Relaxed structures from a DFT study of interstitial Mn in La2O3 (P-3m1)

They can include metastable forms and reference structures, such as a clean host or a free molecule. Learned potentials proposed many of the starting structures, and made any amorphous part.

A periodic cell (La24MnO36, charge -3, net moment 4 μB), relaxed in HSE06:
61
Lattice="7.8705 0 -6.1266 -3.9353 6.8161 -6.1266 3.9353 6.8161 6.1266" pbc="T T T"
O 5.899 5.475 -8.306
O 1.928 5.737 -8.118
O 3.972 9.112 -7.905
La 5.932 7.703 -7.646
La 3.883 4.521 -7.545
La 1.907 7.981 -7.462
O 4.203 6.601 -6.211
O 7.758 6.585 -6.176
O -0.284 6.762 -6.167
O 7.783 0.105 -6.11
O 5.926 3.237 -6.125
O 6.055 10.576 -6.019
La 4.237 9.28 -5.167
O 2.006 8.069 -4.96
La 3.949 2.244 -4.583
La 7.838 2.276 -4.552
La -1.873 5.642 -4.562
La 5.862 5.796 -4.606
La 7.961 9.279 -4.603
La 5.954 12.592 -4.531
La 2.045 5.747 -4.399
La -0.087 8.993 -4.407
O 6.04 8.147 -4.132
O 0.098 4.428 -3.996
O 3.991 4.48 -3.943
O 7.859 4.521 -3.915
O 4.06 11.404 -3.932
O 5.914 1.201 -3.78
O -2.11 7.903 -3.835
O 7.848 11.453 -3.825
Mn 2.821 8.574 -3.304
O -0.016 2.188 -2.272
O 9.88 5.727 -2.277
O 6.032 5.833 -2.266
O 7.899 9.085 -2.224
O 1.926 12.538 -2.194
O 3.936 2.307 -2.048
O 1.951 5.436 -1.938
O -0.172 9.103 -1.92
La 5.8 8.032 -1.666
O 3.779 9.15 -1.739
La 1.96 1.153 -1.462
La -0.036 4.425 -1.521
La 4.09 4.659 -1.525
La 7.889 4.687 -1.536
La 9.837 7.948 -1.545
La 0.003 11.359 -1.497
La 3.842 11.436 -1.496
La 1.762 7.709 -1.168
O 5.997 3.865 -0.16
O 8.027 6.848 0.001
O 6.029 10.077 0.002
O 4.045 6.674 0.079
O 1.837 10.458 0.128
O 1.827 3.214 0.183
La 4.032 9.027 1.439
La 1.978 5.575 1.497
La 5.914 5.605 1.535
O 1.976 7.923 1.956
O 3.892 4.466 2.186
O 5.954 7.935 2.188

A periodic cell (La24MnO36, charge -3, net moment 2 μB), relaxed in HSE06 with forces of up to 0.12 eV/Å left:
61
Lattice="7.8705 0 -6.1266 -3.9353 6.8161 -6.1266 3.9353 6.8161 6.1266" pbc="T T T"
O 5.92 5.496 -8.323
O 1.926 5.727 -8.113
O 3.967 9.103 -7.896
La 5.913 7.709 -7.622
La 3.887 4.52 -7.549
La 1.904 7.971 -7.466
O 4.197 6.572 -6.198
O 7.74 6.569 -6.174
O -0.288 6.779 -6.152
O 7.795 0.111 -6.1
O 5.938 3.235 -6.131
O 6.042 10.59 -6.027
La 4.188 9.268 -5.134
O 2.036 8.082 -4.994
La 3.96 2.244 -4.586
La -1.899 5.636 -4.58
La 5.885 5.776 -4.61
La 7.951 9.273 -4.612
La 7.852 2.261 -4.546
La 5.946 12.589 -4.535
La 2.069 5.767 -4.391
La -0.082 9.005 -4.418
O 6.034 8.127 -4.134
O 0.099 4.471 -4.004
O 3.998 4.488 -3.94
O 7.868 4.504 -3.908
O 4.057 11.414 -3.92
O 5.921 1.2 -3.783
O -2.075 7.892 -3.822
O 7.843 11.445 -3.823
Mn 2.755 8.595 -3.25
O -0.019 2.191 -2.285
O 9.881 5.737 -2.283
O 6.033 5.825 -2.265
O 7.901 9.079 -2.233
O 1.913 12.554 -2.192
O 3.936 2.306 -2.051
O 1.946 5.42 -1.941
O -0.19 9.082 -1.922
La 5.805 8.029 -1.671
O 3.802 9.16 -1.729
La 1.959 1.158 -1.467
La -0.041 4.417 -1.516
La 4.089 4.651 -1.518
La 7.901 4.678 -1.529
La 9.84 7.953 -1.542
La 0.005 11.346 -1.505
La 3.828 11.444 -1.498
La 1.789 7.716 -1.164
O 5.992 3.872 -0.152
O 8.047 6.843 0.004
O 6.043 10.066 0.001
O 4.062 6.665 0.076
O 1.82 10.475 0.118
O 1.816 3.207 0.174
La 4.04 9.043 1.435
La 1.973 5.579 1.488
La 5.909 5.611 1.54
O 1.981 7.928 1.925
O 3.878 4.461 2.176
O 5.957 7.949 2.182

A periodic cell (La24MnO36, charge -4, net moment 1 μB), relaxed in HSE06 with forces of up to 0.14 eV/Å left:
61
Lattice="7.8705 0 -6.1266 -3.9353 6.8161 -6.1266 3.9353 6.8161 6.1266" pbc="T T T"
O 5.96 5.641 -8.427
O 2.131 5.859 -7.997
O 3.95 9.079 -7.962
La 6.022 7.875 -7.674
La 1.739 8.085 -7.678
La 3.975 4.559 -7.634
O 6.261 9.911 -6.279
O -0.127 7.079 -6.171
O 6.062 3.445 -6.135
O 7.855 0.3 -6.014
O 2.232 3.402 -6.035
O 4.247 6.508 -6.041
La 4.041 8.819 -5.149
O 3.975 11.24 -5.076
La 2.103 5.555 -4.653
La -2.025 5.737 -4.668
La 3.854 2.199 -4.581
La 5.965 5.603 -4.55
La 0.122 9.069 -4.619
La 7.825 9.161 -4.575
La 7.904 2.31 -4.549
La 5.798 12.559 -4.352
O 0.001 4.568 -4.162
O 2.086 7.778 -4.12
O 7.854 11.487 -3.953
O 5.943 1.282 -3.878
O 4.023 4.535 -3.868
O 5.948 7.819 -3.938
O -1.967 7.983 -3.921
O 7.924 4.53 -3.814
Mn 3.974 10.355 -3.3
O -0.052 2.343 -2.294
O 1.956 5.654 -2.277
O 0.084 8.944 -2.267
O 3.75 2.417 -2.216
O 7.959 9.126 -2.186
O 5.944 5.724 -2.011
O 9.867 5.683 -2.034
O 1.747 12.612 -1.923
O 3.984 9.174 -1.788
La 0.018 4.55 -1.563
La 2.045 7.931 -1.629
La 1.896 1.214 -1.539
La 6.008 8.058 -1.537
La -0.001 11.195 -1.507
La 3.933 4.613 -1.436
La 7.894 4.622 -1.365
La 9.878 7.967 -1.443
La 3.911 11.633 -1.252
O 5.542 3.308 -0.122
O 0.018 6.687 -0.062
O 7.94 7.115 -0.063
O 1.839 3.502 -0.004
O 3.664 6.784 -0.017
O 1.761 10.201 0.113
La 3.822 9.071 1.423
La 1.955 5.688 1.551
La 5.965 5.602 1.754
O 5.731 7.932 2.099
O 3.876 4.538 2.205
O 1.943 7.922 2.203

A periodic cell (La24MnO36, charge -5, net moment 2 μB), relaxed in HSE06 with forces of up to 0.16 eV/Å left:
61
Lattice="7.8705 0 -6.1266 -3.9353 6.8161 -6.1266 3.9353 6.8161 6.1266" pbc="T T T"
O 5.88 5.459 -8.331
O 1.916 5.705 -8.105
O 3.95 9.09 -7.909
La 3.879 4.508 -7.554
La 5.898 7.682 -7.629
La 1.889 7.946 -7.452
O 4.21 6.52 -6.206
O 7.725 6.511 -6.157
O -0.296 6.771 -6.188
O 7.778 0.158 -6.109
O 5.914 3.229 -6.131
O 6.033 10.671 -6.034
La 4.112 9.309 -5.051
O 2.083 8.026 -5.012
La 7.947 9.299 -4.667
La 3.958 2.24 -4.579
La -1.848 5.671 -4.572
La 5.884 5.788 -4.59
La 7.841 2.276 -4.531
La 5.968 12.616 -4.541
La 2.066 5.758 -4.359
La 0.047 8.958 -4.3
O 0.107 4.408 -4.059
O 6.077 8.132 -4.144
O 4.024 4.471 -3.911
O 7.87 4.507 -3.873
O 4.06 11.527 -3.938
O 7.852 11.459 -3.856
O 5.913 1.2 -3.767
O -2.091 7.927 -3.834
Mn 2.861 8.491 -3.216
O -0.024 2.19 -2.323
O 9.858 5.761 -2.302
O 7.924 9.1 -2.285
O 6.061 5.815 -2.233
O 1.87 12.603 -2.185
O 3.93 2.305 -2.026
O 1.977 5.376 -1.954
O -0.249 9.113 -1.827
La 5.876 8.02 -1.68
La 9.841 7.971 -1.574
O 3.868 9.113 -1.595
La 3.755 11.411 -1.56
La -0.03 4.429 -1.546
La 4.105 4.659 -1.511
La 7.926 4.66 -1.497
La -0.009 11.369 -1.515
La 1.942 1.193 -1.444
La 1.781 7.778 -1.254
O 5.989 3.844 -0.128
O 8.056 6.908 -0.049
O 6.147 10.018 0.026
O 1.668 3.247 0.104
O 4.078 6.609 0.119
O 1.813 10.528 0.086
La 4.05 9.005 1.377
La 1.938 5.602 1.455
La 5.857 5.579 1.565
O 1.972 7.95 1.919
O 3.812 4.448 2.175
O 5.956 7.945 2.185

A periodic cell (La24MnO36, charge -3), relaxed in HSE06 with forces of up to 0.13 eV/Å left:
61
Lattice="7.8705 0 -6.1266 -3.9353 6.8161 -6.1266 3.9353 6.8161 6.1266" pbc="T T T"
O 5.95 5.552 -8.344
O 1.951 5.692 -8.162
O 3.942 9.102 -8.025
La 3.936 4.529 -7.566
La 5.887 7.766 -7.624
La 1.904 7.938 -7.515
O 4.231 6.553 -6.233
O -0.287 6.692 -6.203
O 7.838 0.077 -6.092
O 5.92 3.287 -6.141
O 7.725 6.629 -6.135
O 6.039 10.552 -6.042
O 2.018 8 -5.157
La 4.055 9.251 -5.064
La 3.953 2.264 -4.564
La -1.904 5.64 -4.6
La 5.881 5.795 -4.588
La 7.908 9.222 -4.602
La 7.896 2.265 -4.527
La 5.945 12.551 -4.549
La 2.085 5.806 -4.415
La 0.101 9.038 -4.399
O 0.092 4.503 -3.964
O 5.988 8.115 -4.042
O 5.919 1.18 -3.864
O 3.984 4.504 -3.909
O 7.854 4.52 -3.892
O -1.987 7.908 -3.851
O 7.864 11.423 -3.853
O 4.025 11.452 -3.919
Mn 2.812 8.466 -3.307
O -0.013 2.204 -2.236
O 9.856 5.731 -2.231
O 5.968 5.819 -2.227
O 7.922 9.085 -2.22
O 1.914 12.515 -2.174
O 3.932 2.3 -2.055
O 1.937 5.529 -1.948
O -0.142 9.067 -1.92
O 3.812 9.063 -1.909
La 5.907 8.029 -1.571
La -0.013 4.439 -1.477
La 4.042 4.628 -1.481
La 7.867 4.66 -1.512
La 9.843 7.957 -1.52
La -0.015 11.346 -1.486
La 3.859 11.409 -1.508
La 1.971 1.137 -1.438
La 1.819 7.826 -1.194
O 5.945 3.853 -0.134
O 7.954 6.878 -0.039
O 6.017 10.038 -0.027
O 1.765 3.3 0.105
O 4.034 6.689 0.115
O 1.875 10.401 0.11
La 1.959 5.618 1.519
La 4.019 9.061 1.504
La 5.887 5.621 1.558
O 1.977 7.947 2.039
O 3.866 4.489 2.205
O 5.953 7.952 2.216

A periodic cell (La24MnO36, charge -3), relaxed in HSE06 with forces of up to 0.14 eV/Å left:
61
Lattice="7.8705 0 -6.1266 -3.9353 6.8161 -6.1266 3.9353 6.8161 6.1266" pbc="T T T"
O 5.942 5.524 -8.345
O 1.94 5.694 -8.143
O 3.951 9.104 -7.964
La 3.926 4.52 -7.567
La 5.898 7.734 -7.629
La 1.902 7.935 -7.484
O 4.227 6.546 -6.232
O 7.735 6.618 -6.152
O -0.278 6.709 -6.177
O 7.824 0.09 -6.089
O 5.92 3.27 -6.137
O 6.042 10.588 -6.035
O 2.056 8.022 -5.072
La 4.118 9.313 -5.12
La 3.955 2.254 -4.562
La -1.895 5.635 -4.598
La 5.879 5.796 -4.597
La 7.917 9.243 -4.615
La 7.876 2.271 -4.517
La 5.962 12.574 -4.541
La 2.05 5.732 -4.413
La 0.024 9.026 -4.394
O 5.99 8.136 -4.082
O 0.098 4.473 -3.978
O 3.982 4.495 -3.914
O 7.857 4.523 -3.897
O 7.865 11.431 -3.851
O 4.042 11.461 -3.942
O 5.919 1.189 -3.823
O -2.018 7.907 -3.848
Mn 2.809 8.456 -3.303
O -0.019 2.2 -2.257
O 9.864 5.741 -2.256
O 5.985 5.823 -2.244
O 7.915 9.085 -2.237
O 1.907 12.537 -2.179
O 3.937 2.3 -2.029
O 1.945 5.478 -1.943
O -0.181 9.091 -1.917
O 3.846 9.081 -1.845
La 5.889 8.028 -1.596
La -0.02 4.427 -1.483
La 4.06 4.639 -1.493
La 7.875 4.686 -1.523
La 9.839 7.96 -1.532
La -0.01 11.354 -1.496
La 3.826 11.393 -1.531
La 1.958 1.144 -1.441
La 1.8 7.812 -1.181
O 5.97 3.868 -0.135
O 7.978 6.891 -0.043
O 6.04 10.059 0.003
O 1.767 3.261 0.134
O 4.038 6.679 0.117
O 1.87 10.414 0.106
La 1.957 5.613 1.5
La 4.029 9.04 1.474
La 5.882 5.619 1.557
O 1.972 7.946 2.002
O 3.851 4.474 2.191
O 5.957 7.951 2.212

A periodic cell (La24MnO36, charge -5, net moment 4 μB), relaxed in HSE06:
61
Lattice="7.8705 0 -6.1266 -3.9353 6.8161 -6.1266 3.9353 6.8161 6.1266" pbc="T T T"
O 5.902 5.478 -8.334
O 1.86 5.797 -8.106
O 3.979 9.106 -7.836
La 3.81 4.515 -7.632
La 5.854 7.667 -7.543
La 1.895 8.014 -7.4
O 4.141 6.436 -6.22
O 7.819 0.194 -6.104
O 5.966 3.22 -6.123
O 2.242 3.273 -6.129
O -0.265 6.95 -6.099
O 5.963 10.697 -6.018
O 2.154 8.047 -4.871
La 4.187 9.415 -4.931
La 7.93 9.38 -4.689
La 3.961 2.219 -4.616
La -1.838 5.719 -4.596
La 5.906 5.698 -4.629
La 7.872 2.262 -4.539
La 2.107 5.723 -4.455
La 5.947 12.657 -4.509
O 6.116 8.014 -4.442
La 0.057 8.927 -4.277
O 0.115 4.434 -4.121
O 3.957 11.661 -4.021
O 4.032 4.457 -3.937
O 7.883 11.567 -3.893
O 7.85 4.465 -3.821
O -2.056 7.962 -3.753
O 5.945 1.25 -3.733
Mn 2.958 8.523 -3.051
O -0.031 2.165 -2.366
O 7.975 9.083 -2.351
O 9.87 5.764 -2.281
O 6.048 5.861 -2.247
O 1.882 12.593 -2.165
O 3.92 2.31 -2.074
O 1.96 5.383 -2.071
La 5.861 8.125 -1.824
O -0.206 9.034 -1.66
La -0.031 4.391 -1.591
La 9.85 7.965 -1.56
La 3.801 11.326 -1.642
La 1.955 1.197 -1.484
La 4.089 4.655 -1.54
La 7.912 4.69 -1.467
La 0.014 11.352 -1.472
La 1.72 7.646 -1.173
O 3.759 8.999 -1.23
O 5.942 3.822 -0.13
O -0.05 6.353 -0.083
O 8.162 6.968 -0.063
O 1.701 3.257 0.095
O 1.774 10.613 0.114
O 3.915 6.407 0.156
La 4.026 9.027 1.298
La 1.938 5.538 1.492
La 5.76 5.571 1.568
O 1.938 7.938 1.722
O 5.935 7.92 2.101
O 3.8 4.368 2.274

A periodic cell (La24MnO36, charge -5), relaxed in HSE06:
61
Lattice="7.8705 0 -6.1266 -3.9353 6.8161 -6.1266 3.9353 6.8161 6.1266" pbc="T T T"
O 5.931 5.537 -8.355
O 1.912 5.692 -8.117
O 3.931 9.068 -7.934
La 3.895 4.503 -7.569
La 5.847 7.717 -7.57
La 1.864 7.933 -7.46
O 5.933 3.226 -6.167
O 4.199 6.474 -6.181
O -0.346 6.779 -6.217
O 7.816 0.162 -6.071
O 2.307 3.255 -6.071
O 7.719 6.495 -6.142
O 6.035 10.652 -6.067
O 2.051 7.974 -5.021
La 4.033 9.289 -4.971
La 7.94 9.292 -4.68
La 3.974 2.234 -4.595
La -1.907 5.677 -4.618
La 5.907 5.785 -4.572
La 5.961 12.603 -4.558
La 7.886 2.252 -4.521
La 2.182 5.746 -4.389
La 0.115 9.008 -4.312
O 6.064 8.13 -4.173
O 0.101 4.51 -4.066
O 4.043 11.542 -3.955
O 4.073 4.455 -3.893
O 7.872 4.484 -3.852
O 5.935 1.189 -3.774
O -2.004 7.92 -3.802
O 7.851 11.456 -3.848
Mn 2.819 8.45 -3.112
O -0.04 2.201 -2.339
O 9.862 5.759 -2.309
O 7.925 9.085 -2.303
O 6.082 5.816 -2.207
O 1.819 12.618 -2.212
O 3.929 2.309 -2.031
O 1.928 5.404 -1.992
O -0.24 9.03 -1.866
La 5.826 8.028 -1.709
La 9.834 7.963 -1.579
La 3.714 11.405 -1.591
La 1.938 1.203 -1.463
La -0.041 4.402 -1.525
La 7.937 4.639 -1.467
La 4.094 4.685 -1.508
La -0.01 11.32 -1.541
O 3.886 9.146 -1.334
La 1.855 7.804 -1.229
O 5.957 3.823 -0.115
O 8.109 6.894 -0.043
O 1.627 3.249 0.077
O 4.084 6.577 0.118
O 1.746 10.576 0.08
La 1.912 5.615 1.449
La 4.074 9.063 1.358
La 5.834 5.586 1.548
O 1.985 7.964 1.865
O 3.784 4.437 2.141
O 5.957 7.958 2.156

A periodic cell (La24MnO36, charge -5, net moment 2 μB), relaxed in HSE06:
61
Lattice="7.8705 0 -6.1266 -3.9353 6.8161 -6.1266 3.9353 6.8161 6.1266" pbc="T T T"
O 5.881 5.463 -8.337
O 1.908 5.712 -8.095
O 3.952 9.083 -7.904
La 3.873 4.506 -7.557
La 5.892 7.679 -7.613
La 1.886 7.953 -7.44
O 4.205 6.502 -6.201
O 7.724 6.469 -6.159
O -0.299 6.791 -6.191
O 7.786 0.17 -6.105
O 5.916 3.223 -6.139
O 6.02 10.693 -6.043
O 2.098 8.023 -4.971
La 4.103 9.317 -5.032
La 7.95 9.316 -4.684
La 3.956 2.235 -4.585
La -1.855 5.683 -4.575
La 5.89 5.78 -4.592
La 7.85 2.275 -4.541
La 5.96 12.626 -4.541
La 2.09 5.746 -4.371
La 0.061 8.953 -4.285
O 6.084 8.128 -4.177
O 0.112 4.411 -4.096
O 4.043 4.463 -3.908
O 7.864 4.496 -3.863
O 4.055 11.534 -3.925
O 7.841 11.47 -3.852
O 5.92 1.209 -3.754
O -2.081 7.941 -3.822
Mn 2.879 8.501 -3.166
O -0.034 2.186 -2.341
O 9.861 5.773 -2.312
O 7.923 9.097 -2.304
O 6.072 5.83 -2.227
O 1.861 12.61 -2.194
O 3.93 2.307 -2.026
O 1.983 5.367 -1.979
O -0.242 9.098 -1.798
La 5.863 8.035 -1.714
La -0.027 4.423 -1.561
La 9.836 7.975 -1.578
La 3.745 11.422 -1.552
La 1.939 1.205 -1.458
La 4.113 4.661 -1.512
La 7.94 4.656 -1.491
O 3.84 9.105 -1.463
La -0.011 11.367 -1.515
La 1.778 7.752 -1.237
O 5.993 3.837 -0.13
O 8.087 6.908 -0.043
O 6.183 10.027 0.019
O 1.652 3.249 0.087
O 4.065 6.563 0.129
O 1.774 10.578 0.084
La 4.051 9.005 1.336
La 1.933 5.593 1.452
La 5.844 5.566 1.561
O 1.968 7.954 1.866
O 3.804 4.431 2.181
O 5.95 7.935 2.161

A periodic cell (La24MnO36, charge -4, net moment 3 μB), relaxed in HSE06:
61
Lattice="7.8705 0 -6.1266 -3.9353 6.8161 -6.1266 3.9353 6.8161 6.1266" pbc="T T T"
O 5.952 5.63 -8.434
O 2.101 5.889 -7.968
O 3.948 9.077 -7.906
La 3.94 4.556 -7.655
La 6.012 7.862 -7.674
La 1.75 8.111 -7.653
O 6.25 9.913 -6.272
O -0.13 7.054 -6.172
O 6.08 3.438 -6.133
O 7.861 0.32 -6.014
O 2.273 3.401 -6.043
O 4.251 6.546 -6.049
La 4.07 8.789 -5.118
O 3.963 11.236 -5.019
La 2.113 5.534 -4.664
La -2.044 5.756 -4.668
La 3.869 2.195 -4.587
La 7.902 2.307 -4.562
La 5.979 5.577 -4.561
La 0.143 9.083 -4.612
La 7.807 9.181 -4.579
La 5.791 12.559 -4.35
O -0.005 4.57 -4.241
O 2.093 7.753 -4.155
O 5.949 7.784 -3.957
O 7.844 11.509 -3.958
O 5.947 1.285 -3.851
O 4.038 4.526 -3.88
O -1.966 7.999 -3.922
O 7.925 4.513 -3.787
Mn 3.964 10.356 -3.225
O -0.05 2.353 -2.318
O 1.949 5.654 -2.296
O 0.066 8.919 -2.27
O 3.758 2.414 -2.217
O 7.996 9.125 -2.191
O 5.954 5.729 -2.012
O 9.877 5.671 -2.03
O 1.746 12.644 -1.924
La 2.049 7.95 -1.656
O 3.992 9.146 -1.681
La 0.014 4.554 -1.58
La 6.025 8.083 -1.552
La 1.891 1.238 -1.547
La 9.9 7.952 -1.461
La 0.028 11.174 -1.522
La 3.935 4.628 -1.448
La 7.898 4.629 -1.339
La 3.893 11.698 -1.219
O 5.533 3.334 -0.113
O 0.004 6.657 -0.077
O 7.967 7.101 -0.056
O 1.815 3.502 -0.023
O 3.659 6.74 -0.001
O 1.741 10.217 0.112
La 3.816 9.053 1.39
La 1.944 5.689 1.542
La 5.934 5.592 1.737
O 5.745 7.937 2.088
O 3.854 4.532 2.2
O 1.934 7.921 2.179

A periodic cell (La24MnO36, charge -4, net moment 5 μB), relaxed in HSE06:
61
Lattice="7.8705 0 -6.1266 -3.9353 6.8161 -6.1266 3.9353 6.8161 6.1266" pbc="T T T"
O 5.963 5.633 -8.405
O 2.023 5.856 -7.893
O 3.941 9.045 -7.886
La 3.947 4.56 -7.596
La 6.039 7.879 -7.631
La 1.747 8.127 -7.598
O 6.234 10.007 -6.278
O -0.334 7.137 -6.23
O 6.088 3.382 -6.132
O 7.84 0.245 -6.033
O 2.36 3.429 -6.009
O 4.283 6.513 -6.026
La 4.069 8.738 -5.005
O 3.942 11.161 -4.834
La 2.205 5.525 -4.657
La 0.005 9.091 -4.66
La 3.894 2.175 -4.618
La 7.872 2.296 -4.567
La -2.089 5.772 -4.627
La 7.887 9.239 -4.595
La 6.017 5.601 -4.527
O 0.01 4.605 -4.364
O 1.929 7.797 -4.37
La 5.759 12.575 -4.338
O 6.12 7.847 -4.047
O 4.119 4.45 -3.899
O -2.012 8.019 -3.852
O 7.77 11.523 -3.861
O 5.954 1.235 -3.805
O 7.953 4.47 -3.775
Mn 3.944 10.234 -3.063
O -0.067 2.363 -2.353
O 1.933 5.604 -2.324
O 0.117 8.942 -2.268
O 3.768 2.386 -2.23
O 7.96 9.127 -2.189
O 9.869 5.698 -2.097
O 1.765 12.622 -2.083
O 6.065 5.717 -2.028
La 2.131 7.895 -1.794
La 1.871 1.235 -1.604
La 0.014 4.539 -1.567
La 5.936 8.043 -1.638
La 3.994 4.662 -1.512
La 9.879 7.96 -1.51
La -0.001 11.229 -1.535
La 7.954 4.573 -1.307
O 3.948 9.306 -1.293
La 3.818 11.73 -1.127
O 5.53 3.411 -0.121
O 0.037 6.581 -0.09
O 1.798 3.451 0.003
O 3.769 6.662 0
O 8.049 6.99 -0.006
O 1.653 10.462 0.149
La 3.867 9.078 1.304
La 1.942 5.691 1.505
La 5.888 5.607 1.637
O 5.757 7.935 2.024
O 1.952 7.953 2.092
O 3.861 4.523 2.185

A periodic cell (La24MnO36, charge +5, net moment 4 μB), relaxed in DD-RSH-CAM with forces of up to 0.20 eV/Å left:
61
Lattice="7.8705 0 -6.1266 -3.9353 6.8161 -6.1266 3.9353 6.8161 6.1266" pbc="T T T"
Mn 3.941 6.797 -9.033
O 2.491 5.981 -8.044
O 5.342 5.969 -8.032
O 3.955 8.442 -8.025
La 1.766 8.079 -7.27
La 3.898 4.31 -7.203
La 6.113 8.036 -7.214
O 7.813 6.638 -6.176
O 2.096 10.234 -6.171
O 5.908 3.357 -6.133
O -0.03 6.838 -6.12
O 5.94 10.253 -6.13
O 3.918 6.809 -5.787
La 7.872 2.308 -5.053
La -1.944 5.642 -5.091
La 5.842 12.487 -5.049
La 4.018 2.158 -4.535
La 1.871 5.637 -4.52
La 5.975 5.629 -4.518
La -0.151 9.04 -4.53
La 3.917 9.162 -4.517
La 7.899 9.251 -4.514
O 3.921 4.505 -4.041
O -0.188 4.631 -3.972
O 1.93 7.965 -3.996
O 5.931 7.964 -4.027
O 4.078 11.451 -3.96
O 6.405 0.847 -3.881
O 7.865 4.342 -3.945
O -2.49 7.624 -3.9
O 7.862 11.951 -3.908
O 3.97 2.255 -2.244
O -0.047 2.372 -2.238
O 1.883 5.625 -2.165
O 5.96 5.633 -2.159
O 9.751 5.594 -2.225
O -0.06 9.036 -2.227
O 3.923 9.16 -2.159
O 7.841 9.151 -2.216
O 2.064 12.466 -2.199
La 1.886 1.16 -1.685
La -0.199 4.65 -1.657
La 9.84 7.882 -1.681
La 0.029 11.391 -1.679
La 4.113 11.442 -1.653
La 7.853 4.336 -1.638
La 3.896 4.565 -1.546
La 1.988 7.947 -1.54
La 5.879 7.915 -1.544
O 3.918 6.801 -0.114
O 5.785 10.31 -0.043
O 2.037 3.232 0.062
O 7.954 6.954 0.058
O 1.779 10.219 0.062
La 1.933 5.634 1.455
La 5.93 5.671 1.459
La 3.894 9.119 1.45
O 3.956 4.517 2.085
O 1.914 7.93 2.078
O 5.888 7.973 2.078
O 3.908 6.824 5.746

A periodic cell (La24MnO36, charge +4, net moment 3 μB), relaxed in DD-RSH-CAM:
61
Lattice="7.8705 0 -6.1266 -3.9353 6.8161 -6.1266 3.9353 6.8161 6.1266" pbc="T T T"
O 2.057 5.665 -8.41
O 4.061 9.035 -8.23
O 6.338 5.893 -8.087
La 4.106 4.641 -7.799
La 1.92 7.955 -7.756
La 5.785 8.046 -7.084
O 0.099 6.934 -6.496
O 5.817 3.529 -6.206
O 3.986 6.67 -6.184
O 6 10.274 -6.216
O 7.824 0.18 -6.096
O 1.836 3.533 -6.04
O 8.004 6.865 -5.736
La -2.188 5.584 -5.345
La 2.095 5.688 -4.857
La 0.053 9.102 -4.89
La 3.943 2.323 -4.672
La 5.908 12.537 -4.672
La 5.939 5.667 -4.51
La 3.845 9.126 -4.5
La 7.941 9.064 -4.516
La 8.05 2.075 -4.428
O -0.23 5.106 -4.146
O -1.648 7.484 -4.069
O 1.91 7.919 -4.083
O 5.948 1.197 -4.009
O 7.929 4.412 -4.045
O 5.836 7.999 -4.048
O 3.9 11.405 -3.999
O 7.992 11.451 -4.035
O 3.88 4.633 -3.877
Mn -0.329 6.604 -3.057
O 3.94 2.32 -2.316
O 1.242 5.909 -2.294
O -0.136 8.403 -2.281
O 0.044 2.479 -2.179
O 5.957 5.716 -2.171
O 3.94 9.115 -2.182
O 9.877 5.691 -2.137
O 7.85 9.147 -2.134
O 1.867 12.444 -2.035
La 2.009 1.191 -1.667
La -0.097 11.157 -1.682
La 4.038 11.433 -1.622
La 3.993 4.554 -1.534
La 7.889 4.562 -1.526
La 5.929 7.989 -1.528
La 9.883 8.005 -1.465
La 2.052 7.96 -1.379
La 0.067 4.374 -0.91
O 5.792 3.481 -0.095
O 3.756 6.636 -0.141
O 1.838 10.057 -0.056
O 2.066 3.268 -0.049
O 7.861 6.841 -0.003
La 5.874 5.7 1.506
La 1.997 5.801 1.616
La 3.936 9.328 1.624
O 5.815 7.98 2.072
O 3.948 4.411 2.186
O 2.101 8.04 2.286

A periodic cell (La24MnO36, charge +3, net moment 4 μB), relaxed in DD-RSH-CAM:
61
Lattice="7.8705 0 -6.1266 -3.9353 6.8161 -6.1266 3.9353 6.8161 6.1266" pbc="T T T"
O 2.045 5.664 -8.385
O 4.016 9.065 -8.273
O 6.182 5.789 -7.872
La 4.092 4.634 -7.773
La 1.923 7.96 -7.73
La 5.753 8.006 -7.214
O 0.095 6.972 -6.421
O 3.895 6.787 -6.164
O 5.992 10.239 -6.219
O 7.796 0.173 -6.092
O 5.893 3.344 -6.115
O 1.866 3.536 -6.039
O 8.064 6.893 -5.774
La -2.192 5.599 -5.313
La 2.068 5.718 -4.819
La 0.041 9.086 -4.841
La 3.952 2.324 -4.676
La 5.906 12.524 -4.656
La 5.944 5.684 -4.553
La 7.972 2.106 -4.48
La 3.897 9.123 -4.53
La 7.951 9.054 -4.541
O -0.247 5.024 -4.16
O 7.92 4.454 -4.06
O 1.988 7.989 -4.076
O 5.921 1.153 -3.98
O -1.736 7.501 -4.004
O 5.873 7.979 -4.025
O 3.902 11.411 -3.983
O 7.974 11.442 -4.026
O 3.904 4.637 -3.922
Mn -0.319 6.608 -3.066
O 3.935 2.326 -2.319
O 1.316 5.898 -2.33
O -0.098 8.5 -2.307
O 0.056 2.47 -2.185
O 5.955 5.715 -2.213
O 9.879 5.672 -2.151
O 3.981 9.126 -2.174
O 7.871 9.137 -2.138
O 1.878 12.453 -2.008
La 2.011 1.204 -1.664
La -0.093 11.136 -1.675
La 4.034 11.417 -1.605
La 3.986 4.559 -1.546
La 7.881 4.573 -1.547
La 5.947 7.975 -1.533
La 9.895 7.994 -1.475
La 2.065 7.966 -1.421
La 0.031 4.396 -0.958
O 3.791 6.635 -0.152
O 2.08 3.291 -0.054
O 5.777 3.515 -0.111
O 1.846 10.069 -0.069
O 7.851 6.814 -0.026
La 5.876 5.694 1.506
La 2.008 5.796 1.592
La 3.942 9.341 1.61
O 5.822 7.974 2.076
O 3.96 4.423 2.19
O 2.116 8.036 2.271
